When Na2AuClBr2 (P3m1, #156) is calculated with PBE, the electron band mass is 0.35 m0.

We ran PBE on ZrNbMn (Imma, #74) (+0.8% uniaxial deformation along [001]) and found that its cell volume per atom is 17 Å³ per atom.

When Hf2Ag (I4/mmm, #139) is calculated with PBEsol, the near-Fermi-level density of states (DOS, window half-width ≈ 0.2 eV) is 0.416 states/eV per atom, the mean Fermi velocity ⟨v_F⟩ is 4.682 10⁵ m/s and the T_m is 1706 K.

When TaSbO5 (I4mm, #107) (10 GPa) is calculated with optB86b-vdW (remark: doubtful), the m_h* (harmonic average over directions) is 1.476 m0.

When CsKH6HfO6 (R3, #146) is calculated with PBEsol (remark: doubtful: it relaxed to a cell whose proportions differ from the given one's by over 8%), the E_f is -1.7 eV/atom.

We ran LDA on YNbO4 (P-4m2) and found that its m_h* (harmonic average over directions) is 1.303 m0.

We ran Stillinger-Weber (force field) on a 2D sheet of MoW2S6 and found that its average two-dimensional elastic modulus E_2D is 114.3 N/m.

We ran PBE on beta-pyrochlore CsW2O6 (+3% (001) biaxial strain, out-of-plane dimension fixed) and found that its strain energy E_s is 23.09 meV per atom and its mean in-plane stress (negative in compression) is 7.999 GPa.

When Y3Ga2N5 (C2/m) is calculated with PBEsol, the electron band mass is 0.39 m0.

We ran r2SCAN on Ca4CrRe2O12 (R-3m, #166) and found that its largest atomic spin magnetic moment is 2.570 Bohr magnetons.

When YAgTe2 (P-421m) (-2% uniaxial strain along [110]) is calculated with PBEsol (remark: doubtful), the low-frequency dielectric constant is 19.

When Mn3PtAu2Sb3 (P3m1, #156) (constrained to the Mn3PtNi2Sb3 lattice) is calculated with PBE, the near-Fermi-level density of states (DOS, window half-width ≈ 0.2 eV) is 0.412 states/eV per atom, the electron spin polarization in an energy window around E_F is -24.25 % and the largest atomic spin magnetic moment is 3.765 Bohr magnetons.

We ran MEAM (force field) on L12 TiPt3 (Pm-3m, #221) ((110) biaxial strain, ε = +1%) and found that its strain energy E_s is 3.445 meV per atom and its mean in-plane stress (negative in compression) is 3.574 GPa.

We ran PET-OMat-S+D3(BJ) (machine-learned potential) on ordered InP0.25As0.75 (R3m, #160) and found that its cell volume per atom is 28 Å³ per atom.

We ran PBEsol on ordered In0.5Al0.5P (P-6m2, #187) and found that its K_0 is 74 GPa.

When Janus PtSSe (P3m1) (+2.4% biaxial strain in the (0001) plane) is calculated with PBE+D3(BJ), the (0001) out-of-plane strain is -3.130 %.

When antifluorite Na2Te (+2.4% strain along the [111] axis, no transverse cell relaxation) is calculated with GW (G0W0 from PBE), the theoretical minimum vertical band gap is 3.256 eV.

When 14H-SiC (-1.6% uniaxial deformation along [11-20]) is calculated with PBEsol, the cell volume per atom is 10 Å³ per atom. Experiment gives unstrained SiC (P3m1) a volume of 10.35 Å³/atom (diffraction).

We ran PBEsol on SnSi2 (Fm-3m) (remark: doubtful: it includes the strain energy of another functional's geometry) and found that its relative energy vs. the Imm2 polymorph is 577.1 meV per atom.

When GdCuSn (P63mc) (-1% uniaxial strain along [1-100]) is calculated with PBE, the largest atomic spin magnetic moment is 6.804 Bohr magnetons, the strain energy E_s is 0.870 meV per atom and the uniaxial stress σ (positive in tension) is -1.172 GPa. In the lab, unstrained GdCuSn (P63mc) shows an ordered moment of 6 μB (polycrystal, for Gd, 4 K, neutron powder diffraction).

We ran PET-MAD-S 1.6 (machine-learned potential) on Pt4GeHf (P-6m2, #187) and found that its K_0 is 180 GPa.

When Cu2ZnSiTe4 (I-42m, #121) is calculated with rSCAN, the theoretical minimum vertical band gap is 0.679 eV. Experimentally, Cu2ZnSiTe4 (I-42m) has a band gap of 1.47 eV (tetragonal).

We ran PBE0@PBE on Bi2O3 (P-3m1, #164) (3 GPa) and found that its theoretical bandgap is 2.7 eV. In the lab, Bi2O3 (β) at ambient pressure shows a band gap of 2.75 eV (powder, particles about 150 nm).

We ran PET-OMat-S (machine-learned potential) on ordered NaCl0.8Br0.2 (I4/mmm, #139) and found that its wavenumber of the lowest-lying optical phonon at the Brillouin zone centre (negative if imaginary) is 44.34 1/cm.

We ran PBE on CaFe2O4 (P-1, #2) (remark: not the ground state) and found that its near-Fermi-level density of states (DOS, window half-width ≈ 0.4 eV) is 0.635 states/eV per atom, its electron spin polarization in an energy window around E_F is -4.84 % and its largest atomic spin magnetic moment is 2.655 Bohr magnetons. When CaFe2O4 (Pnma) is measured, the ordered moment is 4 μB (for Fe, 4.2 K).

When SnPbGe2Si16 (Pm, #6) ((001) biaxial strain, ε = +1.5%) is calculated with PBE, the cell volume per atom is 23 Å³ per atom.

When BaHfSi3O9 (P-6c2, #188) ((0001) biaxial strain, ε = +1.6%) is calculated with PBEsol, the electron band mass is 0.56 m0.

When Ag2PbGeS4 (C2/m, #12) (constrained to the Na2PbGeS4 lattice) is calculated with LAK, the near-Fermi-level density of states (DOS, window half-width ≈ 0.2 eV) is 0.334 states/eV per atom.

We ran GW (G0W0 from PBE) on CdCl2-type MgCl2 and found that its theoretical minimum vertical band gap is 8.138 eV. Experimentally, it has a band gap of 9.2 eV.

When ordered K0.5Na0.5HTe (Pm, #6) (+1.2% uniaxial deformation along [010]) is calculated with WC, the m_h* (harmonic average over directions) is 0.519 m0, the strain energy E_s is 0.131 meV per atom and the uniaxial stress σ (positive in tension) is 0.148 GPa.

When CaCu5-type LaCo5 is calculated with PBEsol, the cell volume per atom is 14 Å³ per atom. When LaCo5 (P6/mmm) is measured, the volume is 14.96 Å³/atom (diffraction).

We ran MACE-MPA-0 (machine-learned potential) on ordered Ga0.5Al0.5N (P3m1, #156) and found that its E_f is -1.0 eV/atom.